DFT results

GaS (space group Cmcm, No. 63); AK13; theoretical smallest direct gap: 2.899 eV [measured: GaS (P63/mmc): smallest direct gap 2.92 eV (modulated reflectance at room temperature)]
SSeSnZn (space group P3m1, No. 156); GW (G0W0@PBEsol); theoretical smallest direct gap: 1.651 eV
α-quartz O₂Si, +1.5% [0001]/[112̄0] shear strain; PBEsol; theoretical smallest direct gap: 5.988 eV [measured: unstrained O2Si (P42/mnm): optical gap 8.75 eV (single crystal, 290 K, optical absorption threshold)]
LuN₂Y (space group P3̄m1, No. 164), +2.4% isotropic strain within the (0001) plane; r²SCAN; theoretical smallest direct gap: 1.004 eV
O₆ScY₃ (space group R3̄, No. 148); HSE06; theoretical smallest direct gap: 6.219 eV
GeSb₂Te₄, 2D form, +2% uniaxial strain along the shortest lattice vector, other dimensions fixed; HSE06@PBE; theoretical smallest direct gap: 0.718 eV
Li₇NbO₆ (space group R3, No. 146), +1% isotropic strain within the (112̄0) plane; HSE06@PBE; theoretical smallest direct gap: 6.024 eV
GeS₂Se₂Sn, 2D form; r²SCAN; theoretical smallest direct gap: 0.967 eV
Al₂Ge₂H₁₂N₂ (space group P2₁/c, No. 14); HISS; theoretical smallest direct gap: 4.906 eV; hole mass (harmonic mean over directions): 1.442 m_e
Hg2Pb3SnS6 (space group P3m1); PBEsol (remark: doubtful: the gap is so narrow that the bands may be crossed or inverted); theoretical smallest direct gap: 0.342 eV
AlAs₄Ga₆P₃ (space group Imm2, No. 44); PBEsol0; theoretical smallest direct gap: 2.529 eV
C₅H₅BO₄ (space group P2₁/c, No. 14), ε_biax = +2.4% in the (001) plane, all other strains zero; GW (G0W0@r²SCAN); theoretical smallest direct gap: 5.488 eV